First-principles data

monoclinic ordered Cs₂Sb₁.₅As₁.₅ (Cm) / PET-OMat-S (machine-learned potential) / atomic volume: 46.8 A^3/atom
SiO2 (Pna21) / DFT (PBEsol) / atomic volume: 15.0 A^3/atom; vs experiment: SiO2 (P3221): volume = 12.55 Å³/atom (diffraction)
rhombohedral ordered In₀.₄Ga₀.₆As (R3m) / DFT (PBEsol) / atomic volume: 24.9 A^3/atom
N-phase sodium niobium oxide / DFT (PBEsol) / atomic volume: 11.9 A^3/atom; vs experiment: volume = 11.93 Å³/atom (84 K, diffraction)
TiAl (P-6m2) / MEAM (force field) / atomic volume: 16.8 A^3/atom
GaAl6 (C2/m) / MACE-MPA-0 (machine-learned potential) / atomic volume: 16.6 A^3/atom
orthorhombic cesium lead tribromide (CsPbBr₃) (Pnma) / MACE-MPA-0 (machine-learned potential) / atomic volume: 40.8 A^3/atom; vs experiment: volume = 39.83 Å³/atom (diffraction)
orthorhombic Nb₂Mo₂HfC₅ (Imm2) / PW91 / atomic volume: 11.2 A^3/atom
TaNbAsP (Imm2) / DFT (PBE) / atomic volume: 16.8 A^3/atom
trigonal ordered In₀.₂₅Ga₀.₇₅As (P3m1) / DFT (PBEsol) / atomic volume: 24.1 A^3/atom
cubic Al₃YF₁₂ (Im-3m) / DFT (PBEsol) / atomic volume: 13.9 A^3/atom
Zr3Al (Pm-3m) / DFT (PBEsol) / atomic volume: 20.3 A^3/atom; vs experiment: volume = 21.18 Å³/atom (diffraction)
TiRuO4 (Cmmm) / MACE-MPA-0 (machine-learned potential) / atomic volume: 10.9 A^3/atom
hexagonal tantalum mononitride (TaN) (P-6m2) / DFT (PBE) / atomic volume: 10.9 A^3/atom; vs experiment: volume = 10.78 Å³/atom (diffraction)
cubic Ag₄LaLi₃ (Im-3m) / DFT (PBEsol) / atomic volume: 19.7 A^3/atom
tetragonal ordered Ba₀.₅Sr₀.₅ZrO₃ (I-42m) / PET-OMAD-S (machine-learned potential) / atomic volume: 14.1 A^3/atom
monoclinic GaAuGeTe₂Se₂ (C2) / DFT (PBE) / atomic volume: 29.0 A^3/atom
ScInO3 (C2/m) / DFT (PBEsol) / atomic volume: 12.6 A^3/atom
trigonal ordered CoTa₀.₅Nb₂.₅S₆ (P321) / PET-OMat-S (machine-learned potential) / atomic volume: 17.1 A^3/atom
GaAlAs2 (P3m1) / DFT (PBEsol) / atomic volume: 22.8 A^3/atom
cubic AcLa₃ (Pm-3m) / DFT (PBEsol) / atomic volume: 35.8 A^3/atom
monoclinic SnCSi₆ (Pm) / DFT (PBEsol) / atomic volume: 18.4 A^3/atom
Co2Al5 (C2/m) / PET-OMat-S (machine-learned potential) / atomic volume: 13.8 A^3/atom; vs experiment: Co2Al5 (P63/mmc): volume = 13.67 Å³/atom (diffraction)
Pd2GeSi (Pmc21) / PET-OMAD-S (machine-learned potential) / atomic volume: 15.2 A^3/atom